With HSE06, we obtain for BaCu2O4 [Cmmm] a formation energy of -1.24 eV per atom. Calculations on GaZnBa₄N₄ [Cmmm, orthorhombic] with r2SCAN+rVV10 yield a net magnetic moment μ of 0.00 μ_B/atom. With anisotropic Eliashberg theory in r2SCAN, we obtain for Pd4Cu2AgH3 [I4mm] a r2SCAN superconducting critical temperature from the anisotropic Eliashberg equations with any spin–orbit coupling (SOC) correction applied of 13.2 K. With r2SCAN+U, we obtain for delafossite LaCuO2 [R-3m] a calculated Eg^dir of 3.33 eV. With r2SCAN, we obtain for Ti₄GeB₄N [P6̄m2, hexagonal] a line resistivity at 8 nm linewidth and 300 K (square cross-section, r2SCAN) of 79.9 μΩ-cm. Calculations on Ti₂PbBaO₆ [Amm2, orthorhombic] with r2SCANh yield a calculated Eg^dir of 3.76 eV, a calculated Eg^SOC of 3.52 eV, a theoretical density of 7.01 g/cm³ and a decomposition energy (negative if stable) of 8 meV per atom. Calculations on a (010)-oriented surface of MgCuNaSiS₄ [Pc, monoclinic] with r2SCAN yield an ionization potential of 5.51 eV. Calculations on ScYO₃ [Ibca, orthorhombic] with Boltzmann equation in r2SCAN yield a r2SCAN BTE coherent share of κ_lat at room temperature of 10.00 %, a lattice thermal conductivity anisotropy ratio κ_max/κ_min at room temperature (BTE, r2SCAN) of 1.11, a 300 K lattice thermal conductivity (LTC) in the lowest-κ direction from r2SCAN Boltzmann transport calculations of 6.92 W m-1 K-1, a mean relative phonon linewidth at room temperature (BTE, r2SCAN) of 1.90 %, a κl,avg (300 K, phonon BTE, r2SCAN) of 7.44 W m-1 K-1 and a direction-averaged κL (r2SCAN, 300 K, 20 nm grains) of 2.9 W m-1 K-1. Measurements on ScYO3 (cubic sesquioxide, Ia-3) find a thermal conductivity of 4.1 W/(m K) (single crystal, undoped). Calculations on BaSrMg2Zn2P4 [P21/m] with r2SCAN+rVV10 yield an elastic shear modulus of 35 GPa and a tensile modulus of 89 GPa. With r2SCAN, we obtain for Al2SnTe4 [I4] a theoretical density of 4.87 g/cm³, a decomposition energy (negative if stable) of 44 meV per atom and a cohesive energy per atom of 3.23 eV per atom. With r2SCAN, we obtain for RbBiO2 [C2/c] a frequency of the highest optical mode at q = 0 neglecting LO–TO splitting of 553 cm⁻¹, a phonon frequency ω of the strongest Raman-active mode with 120 < ω < 400 cm⁻¹ of 126 cm⁻¹, a scattering efficiency S of the strongest band at Raman shifts from 120 to 400 cm⁻¹ of 197.8 10⁻⁹ per cm and steradian, an integrated intensity of the strongest Raman peak between 120 and 400 cm⁻¹ relative to the whole spectrum of 20 % and a total Raman scattering efficiency in the 120–400 cm⁻¹ range (excluding LO modes) of 287.3 10⁻⁹ per cm and steradian. With HSE06, we obtain for Cd₄AgBa₉Sb₉ [Pmc2₁, orthorhombic] a calculated Eg^dir of 0.50 eV. Calculations on Be₂PoTe [P4̄m2, tetragonal] (temperature: 300) with HSE06 yield a lattice thermal conductivity along the most conductive direction at room temperature from the Boltzmann transport equation with HSE06 of 54.42 W m-1 K-1, an orientation-averaged phonon thermal conductivity at room temperature excluding phonon-isotope scattering (BTE with the HSE06 hybrid functional) of 61.77 W m-1 K-1, a four-phonon scattering fraction for heat-carrying phonons at room temperature (BTE, HSE06) of 9.3 %, a phonon mean free path at 50% cumulative lattice thermal conductivity at room temperature (BTE, HSE06) of 186.0 nm, an a-axis lattice thermal conductivity at room temperature (BTE, HSE06) of 54.42 W m-1 K-1 and a phononic thermal conductivity κph parallel to the crystallographic b axis at room temperature from the BTE at the HSE06 level of 54.42 W m-1 K-1. Calculations on GaBa₂CsTe₄ [Pnma, orthorhombic] with r2SCAN+rVV10 yield an elastic shear modulus of 10 GPa and a tensile modulus of 27 GPa. With HSE06 with spin-orbit coupling where it matters, at 300 K, we obtain for CdCaSi₂As₄ [I4̄, tetragonal] (carriers: holes) a valence-band DOS effective mass md* from HSE06 of 0.32 m0. Calculations on a (110)-oriented surface of ordered Na₂Ga₀.₅Al₀.₅TaO₅ [Pmc2₁, orthorhombic] with r2SCAN yield a surface energy of 1.13 J/m2. With r2SCAN, we obtain for WO3 [R-3c] a net magnetic moment μ of 0.00 μ_B/atom. With r2SCAN, we obtain for Ba₂GeS₄ [Pnma, orthorhombic] a formation energy of -1.70 eV per atom. Calculations on Rb₃NaEr₂IO₃F₉ [R3m, rhombohedral] with r2SCAN yield a formation energy of -3.07 eV per atom. Calculations on SrGe₂O₅ [P1̄, triclinic] (start: r²SCAN, carriers: electrons) with G₀W₀@r2SCAN, with spin-orbit coupling where it matters, averaged at 300 K, over all directions yield an average electron effective mass me* from G0W0 of 0.34 m0. With r2SCAN, we obtain for ordered K₀.₂₅Na₀.₇₅BaMgGaSe₄ [I4̄, tetragonal] (remark: without LO-TO splitting) a highest Γ-point phonon frequency of 340 cm⁻¹. Calculations on LiNiPdSb [P4/nmm] with r2SCAN with the coupling to phonons yield a γ (r2SCAN) of 6.46 mJ/(mol K²). With r2SCAN, we obtain for Li4MgZr15N20 [I4/m] an optical transmission window width above the lowest-energy plasmon of 0.30 eV, a width of the photon-energy range with indefinite permittivity of 0.29 eV, a CIE 1976 a,b chroma of 17, a L* colour parameter of 47, a red–green coordinate a* of -3 and a CIELAB yellow-blue coordinate b* of -17. Calculations on a (101)-oriented surface of AlMn₂Na₅F₁₂ [P1̄, triclinic] with r2SCAN yield a surface energy of 0.52 J/m2. With AMSET without the carriers' screening of phonons (r2SCAN's bands fitted to HSE06's, with spin-orbit coupling), we obtain for InGeTe3 [P-31m] an AMSET-calculated hole mobility μh at 600 K of 57 cm²/(V s), a (S²σ)_max for hole doping (AMSET, T = 600 K) of 15.0 μW/(cm K²), a p-type Seebeck coefficient S (10¹⁹ cm⁻³, 600 K, AMSET) of 300 μV/K, a figure of merit zT at 600 K and optimal hole doping, using an assumed value of κl of 0.47, a hole mobility μh at 600 K along the second-highest-mobility axis (AMSET) of 79 cm²/(V s) and an inverse hole lifetime due to polar phonons in the impurity-free crystal at 600 K of 79.2 per ps. With r2SCAN+rVV10, we obtain for InDyI₃Br [Pc, monoclinic] a formation energy of -1.30 eV per atom. Calculations on a (110)-oriented surface of AlW₃ [Fm3̄m, cubic] with r2SCAN yield a WF of 4.80 eV. Calculations on CuGeO₃ [Pmma, orthorhombic] with HSE06 yield a calculated band gap of 4.18 eV. In experiments on it, the band gap is 3.5 eV (orthorhombic chain germanate, optical absorption). Calculations on π-TbBO₃ [C2/c, monoclinic] with r2SCAN yield a compression modulus of 180 GPa. Calculations on Pd₂Co [Immm, orthorhombic] with r2SCAN yield a theoretical density of 10.85 g/cm³, a decomposition energy (negative if stable) of 32 meV per atom, a cohesive energy per atom of 4.30 eV per atom and a density of states at the Fermi energy of 0.61 per eV per atom. Calculations on Mg₃SbAs [P3m1, trigonal] with HSE06 yield a calculated Eg^dir of 1.17 eV. With Meep, on r2SCAN, we obtain for HfTiPt4Zn2 [P4/mmm] an image contrast of the mask's dense lines of 94.3 % and a best focus (BF) difference between two pitches on the photomask of 7.3 nm.